DFT results

Task: estimate the HSE03 result for PdCu2Li2 (space group R-3m) (on the lattice of PdCu2Zn2).
Answer: computed band gap 0.00 eV

Q: What does PBEsol give for FeSn (space group C2/m) (spins ferromagnetic)?
A: The magnetic moment is 0.85 μB per atom.

Q: What does M05-2X give for RbZn2Br5 (space group C2) (on the lattice of RbZn2I5)?
A: The computed band gap is 7.35 eV.

Task: estimate the r²SCAN result for Sc5Pt4Sn (space group P4/mmm) (+1.6% uniaxial strain along [100]).
Answer: density 9.896 g/cm³, mean distance to the nearest neighbour 2.876 Å and longest distance from Sc to its first shell of neighbours 3.322 Å

Task: estimate the rigid-ion Morse (force field) result for CaSrZr2O6 (space group I-42m) (at 4 GPa).
Answer: volume 13.4 Å³ per atom

Task: estimate the HSEsol result for CaIrPb2 (space group Cmcm).
Answer: density of states within about 0.2 eV of the Fermi level 0.382 states/eV per atom

Task: estimate the GAM result for NiSiP2 (space group P-4m2).
Answer: elastic Debye temperature 485.9 K

In experiments on C3H6N2S (P21/c), a = 5.898 Å (single crystal, 120 K, single-crystal X-ray diffraction, on the paper's own axes).
Q: What does r²SCAN+D3(BJ) give for C3H6N2S (space group P21/c) (at 0.5 GPa)?
A: The lattice constant a is 5.784 Å, the lattice constant b is 14.34 Å, the density is 1.589 g/cm³, the mean distance to the nearest neighbour is 1.163 Å, the shortest distance from C to its first shell of neighbours is 1.088 Å and the longest distance from C to its first shell of neighbours is 1.344 Å.

Q: What does r²SCAN+D3(BJ) give for VSnPtSe6 (space group Cm) (spins ferromagnetic) (remark: doubtful: it includes the strain energy of another functional's geometry)?
A: The formation energy is -0.50 eV per atom.

Task: estimate the PBEsol result for SrPdNiGa5 (space group Imm2) (+4.5% shear strain between [100] and [001]).
Answer: computed band gap 0.00 eV

Task: estimate the PBEsol result for Co3Ag2Cu2 (space group Cm).
Answer: magnetic moment 0.67 μB per atom

Task: estimate the PBEsol result for NdNiAl2 (space group Cmcm) (-2% uniaxial strain along [001]).
Answer: density of states within about 0.2 eV of the Fermi level 1.615 states/eV per atom, spin polarisation near the Fermi level 59.58 %, largest spin moment on one atom 3.083 μB and uniaxial stress, positive in tension -1.534 GPa

Task: estimate the r²SCAN result for Sn2PbBi2 (space group I4/mmm).
Answer: density 9.018 g/cm³, mean distance to the nearest neighbour 3.222 Å, lattice constant a 4.345 Å, lattice constant c 16.83 Å and mean distance from the Pb site to its 8 nearest neighbours 3.474 Å

Task: estimate the r²SCAN result for TiCoSi (space group Pnma) (+2% uniaxial strain along [100], other dimensions held).
Answer: mean distance to the nearest neighbour 2.391 Å, shortest distance from Ti to its first shell of neighbours 2.624 Å and longest distance from Ti to its first shell of neighbours 3.231 Å

Task: estimate the r²SCAN result for HfNbMn3Ge4 (space group Fmm2).
Answer: magnetic moment 0.70 μB per atom

Task: estimate the r²SCAN+D3(BJ) result for NbMo3Se6Te2 (space group P3m1) (-0.8% biaxial strain in the (0001) plane).
Answer: energy relative to the unstrained cell 1.897 meV/atom and mean in-plane stress, positive in tension -1.630 GPa

Task: estimate the r²SCAN result for BaSr2CaS4 (space group Cmmm) (-2% biaxial strain in the (001) plane).
Answer: computed band gap 2.57 eV

Q: What does HSE06+BSE give for AgLi2IrH6 (space group P-3m1) (-1% biaxial strain in the (0001) plane)?
A: The binding energy of the lowest direct exciton is 0.500 eV and the refractive index at 589 nm with excitons is 2.204.

Task: estimate the r²SCAN result for Co4Pd3Ru (space group Immm).
Answer: density 10.44 g/cm³, mean distance to the nearest neighbour 2.564 Å, lattice constant a 3.772 Å, lattice constant b 3.812 Å, lattice constant c 14.52 Å and mean distance from the Ru site to its 12 nearest neighbours 2.700 Å

Task: estimate the PBEsol result for HfFeBC (space group P4/nmm) (remark: not the ground state).
Answer: density of states within about 0.2 eV of the Fermi level 0.327 states/eV per atom, spin polarisation near the Fermi level -41.23 %, shear modulus (Hill average) 128.4 GPa, Young's modulus (Hill average) 329.1 GPa, elastic constant C11 384.4 GPa and elastic constant C12 244.2 GPa

Q: What does LDA give for Ti4Ni5Ga (space group P4/mmm)?
A: The density of states within about 0.2 eV of the Fermi level is 1.232 states/eV per atom.

Task: estimate the PET-OMat-S (machine-learned potential) result for Hg2Be4Se3Te3 (space group P3m1).
Answer: elastic constant C44 22.70 GPa, Poisson's ratio (Hill average) 0.295, longitudinal speed of sound in a polycrystal 3.690 km/s, transverse speed of sound in a polycrystal 1.989 km/s and elastic Debye temperature 229.1 K

Q: What does SevenNet-l3i5 (machine-learned potential) give for NbTaSi3C5 (space group P3m1)?
A: The volume is 12.0 Å³ per atom.

Task: estimate the HSE06 result for MgZnGeSiAs4 (space group I-4) (+2.4% uniaxial strain along [110]).
Answer: computed smallest direct gap 1.591 eV, energy relative to the unstrained cell 3.593 meV/atom and uniaxial stress, positive in tension 2.089 GPa